Computed values

- In3GaSb4 in P-43m: DFT-PBE mean atomic volume 34.8 Å³/atom
- PdCo₃Ni₃AgIn₄ in #6: DFT (r2SCAN) (remark: doubtful) mean atomic volume 16.8 Å³/atom
- MnCo₂Ni in #25: DFT-PBE mean atomic volume 11.1 Å³/atom
- ordered Al₀.₆₂₅Ga₀.₃₇₅P₀.₁₂₅As₀.₈₇₅ in #8: MACE-MPA-0 (machine-learned potential) mean atomic volume 23.1 Å³/atom
- Fe in Cmcm: SevenNet-l3i5 (machine-learned potential) mean atomic volume 10.3 Å³/atom; vs measured: Fe (Im-3m): volume = 11.78 Å³/atom (298 K, diffraction)
- W3MoSe4S4 in Pm: PBE+D3(BJ) mean atomic volume 18.6 Å³/atom
- ordered In₀.₂₅Ga₀.₇₅P₀.₅As₀.₅ in #1: DFT-PBE (remark: doubtful: the cell isn't fully relaxed) mean atomic volume 23.8 Å³/atom
- L12 FeNi₃ in #221: PET-OMat-S (machine-learned potential) mean atomic volume 11.0 Å³/atom; vs measured: volume = 11.14 Å³/atom (diffraction)
- Sc6FeSb2 in P-62m: DFT-PBE mean atomic volume 22.0 Å³/atom; vs measured: volume = 21.81 Å³/atom (diffraction)
- Ag2InSn in P21/m: PET-OMat-S (machine-learned potential) (remark: doubtful: it relaxed to a cell whose proportions differ from the given one's by over 8%) mean atomic volume 22.1 Å³/atom
- SiGeN2O in P21: DFT (r2SCAN) mean atomic volume 12.8 Å³/atom
- ordered HgSe₀.₄Te₀.₆ in #5: DFT-PBE mean atomic volume 34.4 Å³/atom
- GaAlAsP in Cm: PET-OMAD-S (machine-learned potential) mean atomic volume 21.5 Å³/atom
- CrPS4 in C2/m: rev-vdW-DF2 mean atomic volume 19.9 Å³/atom; vs measured: CrPS4 (C2): volume = 20.16 Å³/atom (diffraction)
- Mg₂CuZnO₄ in #47: DFT-PBEsol mean atomic volume 9.4 Å³/atom
- NbNO in #109: MACE-MPA-0 (machine-learned potential) mean atomic volume 13.5 Å³/atom; vs measured: NbNO (P21/c): volume = 10.65 Å³/atom (diffraction)